Simulation summary

Cr3 Mo1 Nb2 in R-3m, (0001) plane strained biaxially by -0.5% | MN15-L | density of states N(E) averaged over approximately E_F ± 0.2 eV: 1.106 states/eV per atom
cubic SnTe, (111) plane strained biaxially by +2% | PET-OMat-S (machine-learned potential) | mean atomic volume: 33.4 Å^3/atom [measured: unstrained SnTe (Fm-3m): volume = 31.55 Å³/atom (diffraction)]
Cu3 Sr1 Zn2 in P6/mmm | r2SCAN+rVV10 (remark: doubtful: it includes the strain energy of another functional's geometry) | formation energy: -0.13 eV atom⁻¹
B1 Nb1 O4 in F-43m, +2% biaxial strain in (001), no Poisson relaxation | HSEsol | computed band gap E_g: 5.77 eV